Computed values

Formula & Space group & experiment & Theory & Heat of formation [eV per atom] \\
\hline
Cs$_{2}$NbO$_{6}$Sb & C2/m, No. 12 & - & r2SCAN meta-GGA & -2.22 \\
CsGaGeO$_{4}$ & P6$_{3}$, No. 173 & - & r²SCAN+rVV10 & -2.04 \\
KLuO$_{8}$Se$_{2}$ & R$\bar{3}$, No. 148 & - & r2SCAN meta-GGA & -1.67 \\
BF$_{5}$Li$_{2}$ & I4$_{1}$/amd, No. 141 & - & GGA-PBE & -2.93 \\
Ba$_{2}$O$_{6}$VW & Fm$\bar{3}$m, No. 225 & - & HSE06 hybrid DFT & -2.76 \\
zirconium dibromide & R3m, No. 160 & ZrBr2 (phase not stated): formation enthalpy -96.7 kcal/mol (298 K) & optB86b-vdW & -1.37 \\
AsLi$_{2}$NaO$_{4}$ & Pmn2$_{1}$, No. 31 & - & r2SCAN meta-GGA & -2.02 \\
AgO$_{5}$Rb$_{3}$Sn & P$\bar{1}$, No. 2 & - & r²SCAN+rVV10 & -1.37 \\
Al$_{2}$Th & Fd$\bar{3}$m, No. 227 & Al2Th (P6/mmm): formation enthalpy -140 kJ/mol (298 K, direct synthesis calorimetry) & r2SCAN meta-GGA & -0.44 \\
BBa$_{2}$O$_{6}$Ru & R3m, No. 160 & - & r2SCAN meta-GGA & -2.35 \\
As$_{2}$CoO$_{6}$Ti & R3, No. 146 & - & r²SCAN+U & -1.92 \\
B$_{2}$IrOsY & F222, No. 22 & - & GGA-PBE & -0.63 \\